Calculated properties

compound, symmetry, measured, method, result
PbB2S4, P21/c, -, r2SCAN meta-GGA, ΔEf -0.57 eV/atom
Ta₄Co₅As₅, I4̄, -, r2SCAN meta-GGA, bulk/shear modulus ratio 1.97; longitudinal acoustic velocity 5.33 km s⁻¹; vt 2.93 km s⁻¹; average elastic wave velocity vm 3.27 km s⁻¹; θ_Debye 388 K; κ_min 0.99 W/(m K)
LiSn₃Cl₇, C222₁, -, r2SCAN+rVV10, EFG tensor eigenvalue Vzz for Li 0.027 ×10²¹ V/m²; electric field gradient asymmetry η at the lithium nucleus 0.83; magnitude of CQ(Li) 0.026 MHz; max. NQR freq. (Li) 0.014 MHz
Ti4GeC2As, P-6m2, -, r2SCAN meta-GGA, C 2p orbital occupancy per atom 3.4; band center ε_2p − EF of occupied C states -3.51 eV; As 4s orbital occupancy per atom 1.6; band center ε_4s − EF of occupied As states -11.37 eV; As 4p orbital occupancy per atom 3.7; band center ε_4p − EF of occupied As states -3.54 eV
C₁₄H₁₄F₂N₂NiO₁₀S₂, P1̄, -, r2SCAN+rVV10, me* (16° from a*) 2.6 m0; effective mass of electrons at an angle of 9° to [011] 3.7 m0; effective mass of electrons at an angle of 17° to [011̄] 11 m0
YCuPO, P4/nmm, -, r2SCAN meta-GGA, g(EF) 0.34 per eV per atom
Sr2AlGeAs, P21/m, -, r2SCAN+rVV10, mh* (∥ b) 0.10 m0; hole effective mass at 7° from the c* axis 0.77 m0; mh at 7° to [100] 1.6 m0
Li₃Ce₂MnS₆, C2/m, -, r2SCAN meta-GGA, calculated VBM-to-CBM gap of the insulating spin channel 2.33 eV
Na₄MnSbO₆, P1, -, HSE06 hybrid DFT, calculated direct band gap 2.90 eV; calculated band gap with SOC 2.85 eV
HfFeIr, Imma, -, r2SCAN meta-GGA, distance between nearest iron atoms 2.44 angstrom; shortest Fe–Ir bond length 2.55 angstrom; shortest Hf–Fe bond length 2.90 angstrom
Mg₆RhAu₂, P3̄m1, -, r2SCAN meta-GGA, imaginary dielectric function ε2 (interband only) at 3 eV 7.9; imaginary dielectric function ε2 (interband only) at 5 eV 3.3
Cs₄Fe₂S₅, P1̄, -, r2SCAN+rVV10, bulk modulus K 21 GPa
YCo₉Ge₄, I4/mcm, -, r2SCAN meta-GGA, saturation magnetic polarisation Js 0.76 T; Fermi-level spin polarization -13 %
ZrPt7, I4/mmm, -, r2SCAN meta-GGA, Zr 4d projected DOS at the Fermi level (states/eV per Zr atom) 0.14; Pt 5d projected DOS at the Fermi level (states/eV per Pt atom) 0.99
UIrGe, Pnma, -, r2SCAN meta-GGA, average partial charge on uranium by Bader partitioning 1.58 e; average partial charge on iridium by Bader partitioning -1.41 e; average partial charge on germanium by Bader partitioning -0.18 e
chalcopyrite BeSiN₂, -, -, r2SCAN meta-GGA, bulk/shear modulus ratio 1.26; longitudinal acoustic velocity 12.3 km s⁻¹; vt 7.62 km s⁻¹; average elastic wave velocity vm 8.40 km s⁻¹; θ_Debye 1234 K; κ_min 3.7 W/(m K)
NbNiRu, Amm2, -, r2SCAN meta-GGA, Nb 4d orbital occupancy per atom 4.2; band center ε_4d − EF of occupied Nb states -3.17 eV; Ni 3d orbital occupancy per atom 8.8; band center ε_3d − EF of occupied Ni states -2.21 eV; Ru 4d orbital occupancy per atom 7.3; band center ε_4d − EF of occupied Ru states -2.90 eV
Pd₃Pt₂Cu, P4/mmm, -, r2SCAN meta-GGA, "normalized volume derivative of the magnetic moment, (V/M)(dM/dV) 4.08; incompressibility K 206 GPa"
Sb3O4Cl, P2/c, -, r2SCAN meta-GGA, DOS effective mass md* of the conduction band 1.6 m0; effective DOS Nc (T = 300 K) 5e+19 cm^-3; gap to the next-higher conduction band 0.03 eV; mh 3.4 m0; effective hole mass for density of states calculations 5.0 m0; effective density of states in the valence band at 300 K 2.8e+20 cm^-3
La₃Au₇Ga₄, C2/m, -, r2SCAN meta-GGA, La 5d projected DOS at the Fermi level (states/eV per La atom) 0.88; La 4f projected DOS at the Fermi level (states/eV per La atom) 0.10; Au 5d projected DOS at the Fermi level (states/eV per Au atom) 0.11; Ga 4s projected DOS at the Fermi level (states/eV per Ga atom) 0.052; Ga 4p projected DOS at the Fermi level (states/eV per Ga atom) 0.66
K₃ZnIn₃Br₈, R3̄m, -, r2SCAN+rVV10, shortest Zn–Br bond length 2.66 angstrom; shortest K–Br bond length 3.20 angstrom; shortest In–Br bond length 3.26 angstrom
Ca₇NbSi₂N₉, P2₁/m, -, r2SCAN meta-GGA, energy separation ΔE to the next valence band 0.01 eV
AcCrO4, I41/amd, -, r2SCAN+U, shortest Cr–O bond length 1.70 angstrom; shortest Ac–O bond length 2.57 angstrom
TiBr₂F, Immm, -, r2SCAN+U+rVV10, effective electron mass in the b direction 1.4 m0; electron effective mass me* along the a direction 2.8 m0
YPd4Zn2Al, R-3m, -, r2SCAN meta-GGA, spectral width of the indefinite-permittivity range 0.00 eV; interband ε2 averaged over 800–2500 nm 29
C₁₀H₂₀ClNO₃, Cc, -, r2SCAN+rVV10, EFG tensor eigenvalue Vzz for N -0.43 ×10²¹ V/m²; electric field gradient asymmetry η at the nitrogen nucleus 0.66; magnitude of CQ(N) 0.215 MHz; max. NQR freq. (N) 0.197 MHz; EFG tensor eigenvalue Vzz for Cl -2.66 ×10²¹ V/m²; electric field gradient asymmetry η at the chlorine nucleus 0.62
Na₂TaNbN₄, P2/m, -, r2SCAN meta-GGA, band gap Eg neglecting spin-orbit coupling (r2SCAN) 1.39 eV
NaTl₂AgF₆, R3, -, r2SCAN shifted to the HSE06 gap, long-wavelength refractive index 1.68; electronic contribution to the dielectric constant 2.82; real part of the complex refractive index at 589 nm 1.72; birefringence Δn at long wavelengths 0.017; birefringence Δn at 589 nm 0.022; Abbe number (νd) 24
VSeS, R3̄m, -, r2SCAN+rVV10, imaginary dielectric function ε2 (interband only) at 3 eV 7.2; imaginary dielectric function ε2 (interband only) at 5 eV 8.1
Zr2V3W, R-3m, -, r2SCAN meta-GGA, reflectivity (450 nm) 61 %; reflectivity (550 nm) 63 %; reflectivity (633 nm) 61 %; reflectivity (650 nm) 61 %
BaIr₂GaGe, I4mm, -, r2SCAN meta-GGA, single-crystal elastic constant C11 181 GPa; single-crystal elastic constant C12 64.4 GPa; single-crystal elastic constant C13 45.3 GPa; single-crystal elastic constant C33 79.4 GPa; single-crystal elastic constant C44 58.8 GPa; single-crystal elastic constant C66 72.7 GPa
Li₂O₂, C2/m, "Li2O2 (P63/mmc): optical gap = 3.0 eV (powder, 295 K, UV/Vis diffuse reflectance)", GW (G₀W₀@r2SCAN), calculated direct band gap 6.91 eV; QP weight at the VBM 0.78; renormalisation factor Z at the conduction-band minimum 0.81